1. KRbO (space group No. 216): r2SCAN meta-GGA median photon energy of the optical transitions 7.234 eV
2. Rb₄TeSe (space group No. 123): r2SCAN+D4 lowest zone-centre optic mode frequency (negative when imaginary) 49.92 cm^-1, relative permittivity ε_r (electronic contribution, averaged over directions) 3.167, n_avg (long-wavelength limit, mean over directions) 1.780, double refraction (n_e − n_o) 0.003
3. AlNiMoNb (space group No. 216): DFT (PBEsol) (remark: without LO-TO splitting) highest phonon wavenumber at q = 0 (without LO–TO splitting) 299 cm^-1
4. Ca3Se2Te (space group P-3m1), at 2 GPa: r2SCAN meta-GGA (remark: without LO-TO splitting) highest phonon wavenumber at q = 0 (without LO–TO splitting) 257 cm^-1
5. Ni₄AuPdRh₂Ge₄ (space group No. 107), +1.6% (001) biaxial strain, out-of-plane dimension fixed: HSEsol DOS within ~0.4 eV of E_F 0.191 states/eV per atom, E(ε) − E(0) 8.952 meV atom⁻¹, average in-plane stress (tensile positive) 6.614 GPa
6. GeO₂ (space group No. 40): HSE06 hybrid DFT volume per atom 17 Å³/atom; vs measured: GeO2 (P42/mnm): volume = 9.22 Å³/atom (diffraction)
7. CaInF6 (space group Fm-3m): r2SCAN meta-GGA (remark: without LO-TO splitting) highest phonon wavenumber at q = 0 (without LO–TO splitting) 538 cm^-1
8. PoGa₂S₄ (space group No. 87): r2SCAN+D3(BJ) (remark: doubtful: it includes the strain energy of another functional's geometry) heat of formation -0.7 eV per atom
9. ferroelectric orthorhombic HfO₂: DFT (PBEsol) lowest zone-centre optic mode frequency (negative when imaginary) 120.0 cm^-1, average lattice thermal conductivity at 300 K 11.11 W/m·K, orientation-averaged phonon thermal conductivity at 300 K for isotopically pure material 11.14 W/m·K; vs measured: HfO2 (phase not stated): thermal conductivity = 1.67 W/(m K) (311 K)
10. VTa4MoC6 (space group P-3m1): DFT (PBEsol) (remark: without LO-TO splitting) highest phonon wavenumber at q = 0 (without LO–TO splitting) 696 cm^-1
11. Al₂PtRu₂Ti (space group No. 65): r2SCAN meta-GGA volume per atom 14 Å³/atom
12. Gd₃C (space group No. 71): HSE06 hybrid DFT volume per atom 27 Å³/atom